PET-OMAD-S (machine-learned potential) gives Ag$_{2}$Rh$_{3}$Sb (space group P$\bar{3}$m1, no. 164) (-2.4% equibiaxial strain in (0001)) a volume of 15 Å³/atom.

BEEF-vdW gives PtRh3 (space group Pmm2) a volume of 15 Å³/atom.

DFT-LDA gives Ge (space group Ia-3) a volume of 21 Å³/atom. In the lab, Ge (Fd-3m) shows a volume of 22.63 Å³/atom (diffraction).

HSE06 hybrid DFT predicts that Pd9AlIn2 (space group Immm) (+1.6% biaxial strain in the (001) plane) has a volume of 16 Å³/atom.

GGA-PBEsol predicts that Pt$_{9}$TiHf$_{2}$ (space group P$\bar{3}$m1, no. 164) has a volume of 16 Å³/atom.

LAK predicts that Pb$_{2}$Cr (space group I4/mmm, no. 139) (remark: not the ground state) has a volume of 30 Å³/atom.

GGA-PBEsol predicts that monoclinic Ni5CuB6 (space group #8) has a volume of 9 Å³/atom.

DFT-LDA predicts that ordered Mg$_{0.5}$Cd$_{0.5}$S$_{0.5}$Se$_{0.5}$ (space group P3m1, no. 156) (under 1 GPa pressure) has a volume of 24 Å³/atom.

r2SCAN meta-GGA gives IrCrTa$_{2}$ (space group P4/mmm, no. 123) (-3.6% equibiaxial strain in (001)) a volume of 15 Å³/atom.

MACE-MPA-0 (machine-learned potential) gives tetragonal NbYO$_{4}$ (space group I4$_{1}$/a, no. 88) (uniaxially strained by +0.75% along [001]) a volume of 13 Å³/atom. Experiment gives unstrained NbYO4 (C2/c) a volume of 12.36 Å³/atom (diffraction).

r2SCAN+rVV10 gives WTa$_{4}$ (space group R$\bar{3}$m, no. 166) a volume of 17 Å³/atom.

HSE06 hybrid DFT gives RuNbSb half-Heusler a volume of 19 Å³/atom.

r2SCAN+D3(BJ) gives BiAsTe2S (space group P2/m) a volume of 29 Å³/atom.

HISS gives AuRuMo (space group Fmm2, no. 42) a volume of 15 Å³/atom.

GGA-PBEsol gives ordered Ga$_{0.2}$Al$_{0.8}$N (space group Imm2, no. 44) (uniaxially strained by -0.5% along [100]) a volume of 11 Å³/atom.

r2SCAN meta-GGA gives rocksalt LiBr a volume of 21 Å³/atom. When it is measured, the volume is 20.81 Å³/atom (diffraction).